DFT results

Sr2CuFeO3Se in P4/nmm, on the lattice of Ca2CuFeO3Se by optPBE-vdW => D(E) averaged from about 0.4 eV below to about 0.4 eV above EF 0.374 states/eV per atom, electron spin polarization in an energy window around EF -62.61 %, largest atomic spin magnetic moment 3.287 μB [experiment: unstrained Sr2CuFeO3Se (P4/nmm): ordered moment = 4.07 μB (for Fe, 1.5 K, neutron powder diffraction)]
Nb3Co2Rh in Cm, at 3 GPa by optPBE-vdW => D(E) averaged from about 0.4 eV below to about 0.4 eV above EF 1.114 states/eV per atom
Pd2AlPb in P21/c by r²SCAN => D(E) averaged from about 0.4 eV below to about 0.4 eV above EF 0.324 states/eV per atom
Ti-Mo compound Ti3Mo13 in Amm2, #38 by GGA-PBEsol => D(E) averaged from about 0.4 eV below to about 0.4 eV above EF 0.645 states/eV per atom
NaLi3PtO4 in Cm, Cm order with 58% unlike pairs by r2SCAN+rVV10 => D(E) averaged from about 0.4 eV below to about 0.4 eV above EF 0.676 states/eV per atom
ZrSeTe in P-1, #2, on the lattice of ReSeTe by r2SCAN+D3(BJ) => D(E) averaged from about 0.4 eV below to about 0.4 eV above EF 0.363 states/eV per atom
MnFe5CoGe in Cm by HSE => D(E) averaged from about 0.4 eV below to about 0.4 eV above EF 0.353 states/eV per atom, electron spin polarization in an energy window around EF -28.40 %, largest atomic spin magnetic moment 3.329 μB
Ni2Zr2TiHfSi6 in Cm, #8 by r2SCAN-L => D(E) averaged from about 0.4 eV below to about 0.4 eV above EF 0.602 states/eV per atom
PtMo3S7Te in Pm, #6, +2.4% uniaxial strain along [100] by r2SCAN+D3(BJ) (remark: doubtful: the average over energy may be far from the value at the Fermi level itself, and can even change the other way) => D(E) averaged from about 0.4 eV below to about 0.4 eV above EF 0.150 states/eV per atom
Ga8Si3GeO4 in C2, #5, +3% biaxial strain in the (100) plane, other dimensions held by r²SCAN => D(E) averaged from about 0.4 eV below to about 0.4 eV above EF 0.099 states/eV per atom, elastic strain energy 19.61 meV per atom, ⟨σ∥⟩ (tension positive) 5.957 GPa
magnesium palladium lead arsenide (Mg6Pd8PbAs) in P2/m, #10 by MS-B86bl => D(E) averaged from about 0.4 eV below to about 0.4 eV above EF 0.383 states/eV per atom
Sr-Ca-Ni-Sn compound SrCaNi8Sn4 in I422, #97 by LDA (VWN) => D(E) averaged from about 0.4 eV below to about 0.4 eV above EF 0.739 states/eV per atom
Ti4CrNbSi2C8 in Pm, #6 by r2SCAN+rVV10 => D(E) averaged from about 0.4 eV below to about 0.4 eV above EF 0.211 states/eV per atom, electron spin polarization in an energy window around EF 28.61 %, largest atomic spin magnetic moment 1.928 μB
calcium magnesium hafnium nitride (CaMg2Hf9N3) in P-3m1, #164 by SCAN => D(E) averaged from about 0.4 eV below to about 0.4 eV above EF 0.581 states/eV per atom
Sr-Cu-Sn compound SrCu4Sn2 in I4/mcm, #140 by HSE12s => D(E) averaged from about 0.4 eV below to about 0.4 eV above EF 0.242 states/eV per atom
Pt-In compound Pt3In2 in P63/mmc, #194, +3.6% shear strain between [0001] and [11-20] by r²SCAN => D(E) averaged from about 0.4 eV below to about 0.4 eV above EF 0.211 states/eV per atom, elastic strain energy 3.287 meV per atom, stress in shear 1.545 GPa
Ba-Au compound BaAu2 in Imma, #74, on the lattice of BaHg2 by r2SCAN+SOC => D(E) averaged from about 0.4 eV below to about 0.4 eV above EF 0.346 states/eV per atom
strontium gold bismuth fluoride (SrAu2BiF8) in P-1, #2 by vdW-DF-cx => D(E) averaged from about 0.4 eV below to about 0.4 eV above EF 0.433 states/eV per atom
Al8N2P4SbAs in Amm2, #38, -0.75% uniaxial strain along [001] by GGA-PBEsol => D(E) averaged from about 0.4 eV below to about 0.4 eV above EF 0.074 states/eV per atom, elastic strain energy 0.230 meV per atom, uniaxial tensile stress (negative in compression) -0.498 GPa
HfZr3Ti3Sn in P3m1 by SOGGA => D(E) averaged from about 0.4 eV below to about 0.4 eV above EF 1.104 states/eV per atom
La2CuO4 in Cmce, +3% biaxial strain in the (001) plane, other dimensions held by GGA-PBEsol => D(E) averaged from about 0.4 eV below to about 0.4 eV above EF 0.156 states/eV per atom, elastic strain energy 22.37 meV per atom, ⟨σ∥⟩ (tension positive) 8.590 GPa
Ag-Ni-In compound AgNi8In3 in R3m, #160 by r²SCAN => D(E) averaged from about 0.4 eV below to about 0.4 eV above EF 1.039 states/eV per atom
titanium molybdenum tin sulfide (TiMo2SnS8) in P2/m, #10, at 4 GPa by r2SCAN+rVV10 => D(E) averaged from about 0.4 eV below to about 0.4 eV above EF 0.303 states/eV per atom
Zr4GeSSe9 in Cm, #8 by rev-vdW-DF2 => D(E) averaged from about 0.4 eV below to about 0.4 eV above EF 0.250 states/eV per atom